Calculated properties

## anatase (TiO<sub>2</sub>), -1% biaxial strain in the (100) plane
PBEsol results
volume: 11.2 Å³ per atom
experiment: unstrained TiO2 (I41/amd): volume 11.36 Å³/atom (diffraction)